Calculated properties

Calculations on a neutral Sb monovacancy (site 1 of 6) in rhombohedral Ga₆AlAsSb₆ (space group #160) (42-atom supercell, elemental reference states) with WC (remark: doubtful: it includes the strain energy of another functional's geometry) yield a formation energy of 2.47 eV. With PBEsol, we obtain for a (1 0 0)-oriented monoclinic ordered GaAs₀.₅Sb₀.₅ surface (space group #4) (7.6 Å thick film) an electron affinity of 4.20 eV. With r²SCAN+SOC, we obtain for DyNiIn2 (space group Cmcm) a magnetic moment of 1.23 μB/atom. Calculations on a (1 0 1)-oriented tetragonal BaCo₂N₂ surface (space group #140) (5.0 Å thick film) with WC yield a work function of 2.71 eV. With HSE06, we obtain for Mo on the Sc site in rock-salt ScN (space group #225) (1 in every 16 substituted) a substitution energy of 4.02 eV. With PBEsol, we obtain for a neutral Na monovacancy in tetragonal KNaSmNbO₅ (space group #129) (supercell of 36 atoms) a net spin moment of the cell of 19 μB and a largest spin moment on one atom of 4.863 μB. Calculations on Sn substituting for V in CV2 (space group P-3m1) (16.7% Sn) with r2SCAN (remark: doubtful: the average over energy may be far from the value at the Fermi level itself, and can even change the other way) yield a density of states within about 0.4 eV of the Fermi level of 0.534 states/eV per atom. With EAM (force field), we obtain for tetragonal PdCu₈ (space group #139) a volume of 12.2 Å³/atom. Calculations on α-MgCl2 (space group R-3m) with HSE06+D3 yield a calculated band gap of 7.05 eV. In the lab, it shows a band gap of 9.2 eV. With SevenNet-l3i5 (machine-learned potential), we obtain for Mn on the Ga site in MAX-phase Ti₂GaC (1 in every 8 substituted) a substitution energy of 1.65 eV. With r2SCAN, we obtain for monoclinic Hf₃WPd₄Si₄ (space group #6) a volume of 15.5 Å³/atom. With r2SCAN, we obtain for a (1 1 0)-oriented tetragonal Nb₃Ru₄Al surface (space group #123) (4.3 Å thick film) a mean distance to the nearest neighbour of 2.545 Å, a distance between the film's outermost nuclei of 2.226 Å and a shortest distance between two atoms of 2.503 Å. With HSE06, we obtain for the (010) surface of V3Mo2Ru (space group Cmmm) (19.2 Å film) a density of states within about 0.2 eV of the Fermi level of 0.487 states/eV per atom. Calculations on the (0001) surface of Na2Li2PbSb2 (space group R-3m) (8.4 Å film) with HSE06 yield an ionization potential of 2.78 eV. With HSE12s, we obtain for a (10-11)-oriented rhombohedral Sc₄S surface (space group #166) (5.8 Å thick film) (remark: doubtful: it includes the strain energy of another functional's geometry) a surface energy of 0.93 J/m2. Calculations on Pd on the Rh site (14-fold site) in rhombohedral Sc₃RhPt₃ (space group #148) (1 in every 4 substituted) with r²SCAN+rVV10 yield a substitution energy of -0.31 eV. Calculations on In on the Si site in orthorhombic Zr₃SiN (space group #63) (1 in every 6 substituted) with HSE06 yield a density of states within about 0.4 eV of the Fermi level of 0.378 states/eV per atom. With OFR2, we obtain for a substitutional Cd impurity (site 3 of 4) in cubic Mn (space group #217) (1 in every 29 substituted) (remark: doubtful) a density of states within about 0.4 eV of the Fermi level of 1.068 states/eV per atom, a spin polarisation near the Fermi level of 8.51 %, a net spin moment of the cell of 9.269 μB and a largest spin moment on one atom of 3.147 μB. Calculations on a (1 0 0)-oriented tetragonal TiAu₄ surface (space group #87) (6.5 Å thick film) with LDA yield a density of states within about 0.2 eV of the Fermi level of 0.746 states/eV per atom. Calculations on orthorhombic Sr₈Bi₃SbO₂ (space group #38) with MS-PBEl yield a hole mass (harmonic mean over directions) of 0.241 m_e. With HSE06, we obtain for cubic SrCaSi (space group #216) a formation energy of -0.42 eV/atom. With HSE06+D3(BJ), we obtain for neutral N at an interstitial site in trigonal As (space group #164) (36-atom supercell, elemental reference states) (remark: doubtful: it includes the strain energy of another functional's geometry) a formation energy of 2.13 eV. With PBEsol, we obtain for La3Ga5SnO14 (space group P321) a volume of 13.2 Å³/atom. Experimentally, it has a volume of 13.19 Å³/atom (diffraction). With PET-OMat-S+D3(BJ) (machine-learned potential), we obtain for trigonal MgHgZn₂Te₄ (space group #156) a lowest optical phonon at the zone centre (negative if imaginary) of 21.95 cm⁻¹.